Task: estimate the PBEsol result for CoIrRu2Sc2 (#12).
Answer: energy of mixing from Sc2Ru3Ir and Sc2Co3Ir in the R-3m structure -7.753 meV/atom, Poisson's ratio (Hill average) 0.349, longitudinal speed of sound in a polycrystal 5.494 km/s, transverse speed of sound in a polycrystal 2.644 km/s and elastic Debye temperature 357.0 K

Q: What does PET-MAD-S 1.6 (machine-learned potential) give for ZnAs (Pbca) (-2.4% uniaxial strain along [010], other dimensions held)?
A: The energy relative to the unstrained cell is 4.990 meV/atom and the uniaxial stress, positive in tension is -3.453 GPa.

Q: What does r2SCAN give for Cd5STe5Zn (#156)?
A: The hole mass (harmonic mean over directions) is 0.270 m_e.

Task: estimate the TASK result for Cu2LaLuO2Se2 (#99) (-1% biaxial strain in the (100) plane).
Answer: computed smallest direct gap 2.208 eV

Task: estimate the r2SCAN result for ORb2 (#136).
Answer: volume 30.3 Å³ per atom
In experiments on ORb2 (Fm-3m), the volume is 25.52 Å³/atom (diffraction).

Task: estimate the PBEsol result for K2NaNbO8 (#121) (remark: without LO-TO splitting).
Answer: highest zone-center phonon 900 cm⁻¹

Q: What does r2SCAN give for palmierite-type O8Sr3V2 (-1.2% biaxial strain in the (0001) plane)?
A: The lattice constant a is 5.542 Å, the lattice constant c is 20.27 Å, the density is 4.552 g/cm³, the mean distance to the nearest neighbour is 1.883 Å, the shortest distance from V to its first shell of neighbours is 1.696 Å and the longest distance from V to its first shell of neighbours is 1.708 Å.
Experiment gives unstrained O8Sr3V2 (R-3m) a = 5.62, c = 20.113 Å (powder, 295 K, X-ray diffraction).

Task: estimate the r2SCAN result for Mo5Nb2Ta (#139) (-1.5% biaxial strain in the (001) plane, other dimensions held).
Answer: density of states within about 0.2 eV of the Fermi level 0.505 states/eV per atom, energy relative to the unstrained cell 13.51 meV/atom and mean in-plane stress, positive in tension -9.083 GPa

Q: What does mBEEF give for MgTaCu2 (P4/mmm)?
A: The density of states within about 0.2 eV of the Fermi level is 0.571 states/eV per atom and the mean Fermi velocity is 5.840 10⁵ m/s.

Task: estimate the r2SCAN result for B20 PtAl (P213) (+1.5% shear strain between [110] and [001]).
Answer: mean distance to the nearest neighbour 2.599 Å, shortest distance from Al to its first shell of neighbours 2.594 Å and longest distance from Al to its first shell of neighbours 2.641 Å

Q: What does HSE06 give for HfMnPt2 (I4/mmm)?
A: The volume is 16.4 Å³ per atom.

Q: What does HSE06 give for AlIrY (#189)?
A: The volume is 19.0 Å³ per atom.